Benchmark for BaEu2NiO5 (Immm)

Volume
- calculated, r2SCAN+U: 14.2 Å³/atom
- calculated, MACE-MPA-0 (machine-learned potential): 14.59 Å³/atom
- calculated, r2SCAN meta-GGA: 14.12 Å³/atom
- calculated, GGA-PBEsol: 13.63 Å³/atom
- measured: 14.24 Å³/atom (diffraction)